1. ordered In₀.₂₅Al₀.₇₅N in P3m1, No. 156: GW (G0W0 from PBE) computed smallest direct gap 2.588 eV
2. cubic BN, -4.5% biaxial strain parallel to (001): DFT-PBE computed smallest direct gap 8.826 eV; vs observed: BN (hexagonal (h-BN), P63/mmc): smallest direct gap = 6.4 eV (film, 300 K, photocurrent spectroscopy)
3. ordered InP₀.₇₅As₀.₂₅ in R3m, No. 160: hybrid DFT (HSE06) computed smallest direct gap 1.081 eV
4. Ga2AlP2As in P3m1: HSE06@PBE computed smallest direct gap 2.354 eV
5. ordered Sc₀.₅In₀.₅N in P4/nmm, No. 129: AM05 computed smallest direct gap 0.535 eV
6. ordered Mg₀.₅Zn₀.₅O in P6̄m2, No. 187, +2% biaxial strain parallel to (0001): DFT-PBEsol computed smallest direct gap 1.902 eV; vs observed: Mg0.5Zn0.5O (alloy, P63mc): band gap = 4.5 eV (film)
7. rock-salt CaS in Fm-3m, at 4 GPa: DFT-PBEsol computed smallest direct gap 2.881 eV; vs observed: CaS (Fm-3m) at ambient pressure: smallest direct gap = 5.3 eV
8. A-La₂O₃: PBE0@PBE computed smallest direct gap 6.574 eV; vs observed: La2O3 (C-form, Ia-3): optical gap = 5.6 eV (film, onset of strong absorption, UV absorption edge)